Simulation summary

FePtNi2 (#25) was studied in vdW-DF, where its net magnetization equals 1.20 μB per atom. Within DFT-PBE, TiRuO4 (#65) (+3% biaxial strain in the (100) plane) is found to have a net magnetization of 0.26 μB per atom. Within PBE+U, Ba3LaNiO6 (#167) is found to have a net magnetization of 0.09 μB per atom. Within DFT-PBE, TiV2NbO8 (#35) (-1% uniaxial strain along [001]) is found to have a net magnetization of 0.25 μB per atom. SmO (#194) (at 12 GPa) was studied in DFT-PBE, where its net magnetization equals 2.99 μB per atom. face-centered cubic cobalt was studied in PBE+SOC, where its net magnetization equals 1.66 μB per atom. Experimentally, it has a saturation moment per atom of 1.7 μB (fcc, bulk phase value). Within DFT-PBE, CrIr3 (Pm-3m) is found to have a net magnetization of 0.29 μB per atom. Within rev-vdW-DF2, MoReSn2Te8 (#156) is found to have a net magnetization of 0.02 μB per atom. Within DFT-PBE, TiCo2Pd (#99) is found to have a net magnetization of 0.86 μB per atom. Within DFT-PBE, RuNiCu2 (#8) (+2% biaxial strain in the (100) plane) is found to have a net magnetization of 0.18 μB per atom. Within DFT (LDA), La2ScV (#25) is found to have a net magnetization of 0.46 μB per atom. Mn2SSe (#12) (+0.8% uniaxial strain along [001]) was studied in DFT (LDA), where its net magnetization equals 0.00 μB per atom. YMnNbO6 (#149) was studied in DFT-r2SCAN, where its net magnetization equals 0.33 μB per atom. Within DFT-PBE, Fe5B2Si (I4/mcm) (-0.8% biaxial strain in the (001) plane) is found to have a net magnetization of 1.07 μB per atom. In the lab, unstrained Fe5B2Si (tetragonal Cr5B3 type, I4/mcm) shows a saturation moment per atom of 1.133 μB (ceramic, 5 K, SQUID magnetometry). VSn3S7Se (#156) was studied in DFT-HSE06, where its net magnetization equals 0.08 μB per atom. Within WC, NdPd2Si2 (#139) (+2.4% biaxial strain in the (001) plane) is found to have a net magnetization of 0.67 μB per atom. Within PBE+U, LaFeO3 (lanthanum ferrite) (#160) is found to have a net magnetization of 0.00 μB per atom. Measurements on LaFeO3 (orthorhombic perovskite, Pnma) find a saturation moment per atom of 0.0088 μB (single crystal, in a saturating field, weak ferromagnetic moment of canted antiferromagnet, bulk). FeCoSi (#164) was studied in DFT-PBE, where its net magnetization equals 0.96 μB per atom. Ir4CoCu4Al7 (#35) (-2.25% biaxial strain in the (100) plane) was studied in DFT-PBE, where its net magnetization equals 0.14 μB per atom. KCrAs2S7 (#5) (+0.8% biaxial strain in the (001) plane) was studied in DFT-PBEsol, where its net magnetization equals 0.27 μB per atom. RuCoPtNi (#47) was studied in DFT-PBEsol, where its net magnetization equals 0.80 μB per atom. Sr2RuNbO6 (#123) was studied in DFT-r2SCAN, where its net magnetization equals 0.12 μB per atom. Within DFT-PBEsol, MnFePdNi (#25) is found to have a net magnetization of 1.80 μB per atom. LaTiAl2O6 (I-42m) (at 1.5 GPa) was studied in optB86b-vdW+U, where its net magnetization equals 0.10 μB per atom.